DFT results

AlCoTi2 (Fm-3m) / GGA-PBE / formation energy: -0.3 eV/atom
MgFeO3H (P3m1) / r²SCAN+rVV10 / formation energy: -2.0 eV/atom
Ga2IrLu (Cmcm) / r²SCAN / formation energy: -0.8 eV/atom
AuPtLa (P-62m) / r²SCAN+rVV10 / formation energy: -1.0 eV/atom
ScErSb (P4/nmm) / GGA-PBE / formation energy: -0.8 eV/atom
MgTiB2O6 (R-3) / GGA-PBE / formation energy: -2.7 eV/atom
Ta2NiOs (Fm-3m) / r²SCAN / formation energy: -0.2 eV/atom
Sr2SiS4 (Ama2) / GGA-PBE / formation energy: -1.6 eV/atom
Pt3Gd (Pm-3m) / GGA-PBE / formation energy: -0.9 eV/atom
Ruddlesden–Popper NiK2F4 / r²SCAN+rVV10 / formation energy: -2.8 eV/atom
B1 InSb / r²SCAN / formation energy: -0.1 eV/atom [expt.: InSb (F-43m): formation enthalpy = -31 kJ/mol, or -0.16 eV/atom (298 K, thermochemical tables)]
Na3Ag2Te2I (R-3m) / r²SCAN+rVV10 / formation energy: -0.8 eV/atom
PbSe (P63/mmc) / r²SCAN+rVV10 / formation energy: -0.6 eV/atom [expt.: PbSe (Fm-3m): formation enthalpy = -99.6 kJ/mol]
FeK2GeTe4 (I-42m) / r²SCAN / formation energy: -0.6 eV/atom
Ir3OsMn (Cm) / r²SCAN / formation energy: -0.1 eV/atom
CdCsAs (Cmcm) / r²SCAN+rVV10 / formation energy: -0.4 eV/atom
Ta3La2K3O12 (P1) / r²SCAN / formation energy: -3.1 eV/atom
Cu3BaO4 (Cmmm) / r²SCAN+rVV10 / formation energy: -1.3 eV/atom
AlBaNaF6 (F-43m) / GGA-PBE / formation energy: -3.5 eV/atom
RhRuO4 (Cmmm) / r²SCAN / formation energy: -1.1 eV/atom
Mn3CrN (P4/mmm) / GGA-PBE / formation energy: -0.2 eV/atom
Ge2TeSe (R3m) / GGA-PBE / formation energy: -0.1 eV/atom
V2O5 (Pmmn) / GGA-PBE / formation energy: -2.3 eV/atom [expt.: formation enthalpy = -1556 kJ/mol (298 K)]
CrKSe (Cmcm) / r²SCAN / formation energy: -0.6 eV/atom